Task: estimate the r2SCAN meta-GGA result for RbSc5Te8 (space group C2/m).
Answer: calculated band-gap energy 0.7 eV

Q: What does vdW-DF3-opt1 give for Sc5AsSe4 (space group Immm) (remark: doubtful: it includes the strain energy of another functional's geometry)?
A: The ΔHf is -1.7 eV per atom.

Task: estimate the DFT-LDA result for NbMnPd6 (space group P4/mmm) (remark: doubtful: it includes the strain energy of another functional's geometry).
Answer: ΔHf -0.3 eV per atom

Task: estimate the MS-B86bl result for YNb2Ru3 (space group P4/mmm) (remark: doubtful: it includes the strain energy of another functional's geometry).
Answer: ΔHf -0.3 eV per atom

Q: What does r²SCAN+D3(BJ) give for C6H7NO3 (space group P2_1/m) (remark: doubtful)?
A: The mh* (harmonic average over directions) is 2.624 m_e.

Task: estimate the HSE06 hybrid DFT result for Na2Li4Ac2BiSb3 (space group Cm).
Answer: mean atomic volume 26 Å³ per atom

Task: estimate the rev-vdW-DF2 result for β-oxygen (O) (at 1.5 GPa).
Answer: magnetization M 1.0 μ_B/atom

Q: What does DFT (PBEsol) give for TiPt6Sn (space group P4/mmm)?
A: The ΔHf is -0.7 eV per atom.

Q: What does DFT (PBEsol) give for MoMn3B4 (space group Pm)?
A: The magnetization M is 0.7 μ_B/atom.

Q: What does HSE06 hybrid DFT give for V4CdO10 (space group Amm2) (+0.75% uniaxial strain along [001])?
A: The highest spin moment of any atom is 0.777 μB.

Task: estimate the r²SCAN-L result for Mo3InO9 (space group P6mm).
Answer: magnetization M 0.1 μ_B/atom

Task: estimate the DFT (PBEsol) result for PdAuIn2 (space group P-3m1).
Answer: frequency of the lowest Γ-point optical mode (negative values denote imaginary frequencies) 93.17 cm-1

Task: estimate the DFT-LDA result for IrPt4Al5 (space group P4/mmm).
Answer: mean atomic volume 14 Å³ per atom

Q: What does PET-OMat-S (machine-learned potential) give for AuCu3 (space group I4/mmm)?
A: The mean atomic volume is 13 Å³ per atom.
Experiment gives AuCu3 (Pm-3m) a volume of 13.08 Å³/atom (diffraction).

Q: What does DFT (PBEsol) give for CdZrO3 (space group Pnma)?
A: The mean atomic volume is 13 Å³ per atom.

Q: What does r2SCAN meta-GGA give for NiAgIr6 (space group P4/mmm) (on the lattice of PtAgIr6)?
A: The c13 is 194.9 GPa, the c33 is 381.0 GPa, the c44 is 133.5 GPa, the highest spin moment of any atom is 1.068 μB, the Hill-averaged Poisson ratio is 0.302 and the polycrystalline longitudinal sound velocity is 4.680 km s⁻¹.

Task: estimate the DFT-LDA result for W2CoPtSi2 (space group R-3m).
Answer: calculated band-gap energy 0.0 eV

Q: What does mBJ give for MgVSbO6 (space group Cm)?
A: The calculated smallest direct gap is 2.534 eV.

Task: estimate the mBEEF result for RhIn (space group C2/m).
Answer: calculated band-gap energy 0.0 eV

Q: What does TPSS give for Hf3Zr3RhSb2 (space group P-62m)?
A: The mean density of states in a window of roughly ±0.2 eV centred on EF is 0.713 states/eV per atom.

Task: estimate the SevenNet-l3i5 (machine-learned potential) result for ordered Fe3Sn0.5Si0.5 (space group R-3m).
Answer: frequency of the lowest Γ-point optical mode (negative values denote imaginary frequencies) 97.55 cm-1

Q: What does HSE06 hybrid DFT give for MnFe6 (space group C2/m) (remark: not the ground state; doubtful: it relaxed to a cell whose proportions differ from the given one's by over 8%)?
A: The calculated band-gap energy is 0.0 eV.

Task: estimate the N12 result for TiTaO4 (space group P2/c).
Answer: magnetization M 0.2 μ_B/atom

Task: estimate the r2SCAN meta-GGA result for MgTl2SiTeSe3 (space group Cm).
Answer: lowest photon energy hν with α ≥ 10 μm⁻¹ 2.566 eV, power reflection coefficient at 589 nm 28.02 %, RI at 589 nm 3.229, extinction coefficient k at 589 nm 0.245, RI at 193 nm 1.719 and extinction coefficient k at 193 nm 2.047

Q: What does r2SCAN meta-GGA give for V2MoTe6 (space group C2/m) (+1.5% uniaxial strain along [100], other dimensions held) (remark: doubtful)?
A: The mean density of states in a window of roughly ±0.2 eV centred on EF is 0.353 states/eV per atom.

Task: estimate the PET-OMat-S (machine-learned potential) result for PtNi2Cu2Al5 (space group P4mm).
Answer: frequency of the lowest Γ-point optical mode (negative values denote imaginary frequencies) 60.49 cm-1

Task: estimate the HSE06 hybrid DFT result for ordered InAs0.25Sb0.75 (space group I-42m).
Answer: mean atomic volume 33 Å³ per atom

Q: What does rVV10 give for C5H13Cl3N2Cd (space group P2_1) (remark: doubtful)?
A: The mh* (harmonic average over directions) is 3.030 m_e.

Q: What does r2SCAN meta-GGA give for ThCu2Sb2 (space group P-3m1)?
A: The mean atomic volume is 24 Å³ per atom.

Q: What does r2SCAN meta-GGA give for elpasolite Cs2NaScCl6 (on the lattice of Cs2NaTbCl6) (remark: doubtful)?
A: The electron effective mass m* is 3.67 m_e.

Q: What does r2SCAN meta-GGA give for SrCu (space group R-3m) (-0.75% biaxial strain in the (0001) plane)?
A: The εzz (z normal to the (0001) plane) is 0.415 %.

Q: What does OFR2 give for Pd2SeS3 (space group P21)?
A: The mean density of states in a window of roughly ±0.4 eV centred on EF is 0.150 states/eV per atom.